Mg3NF3 [Pm-3m] / r2SCAN / cell volume per atom: 11 Å³/atom; vs measured: volume 10.71 Å³/atom (diffraction)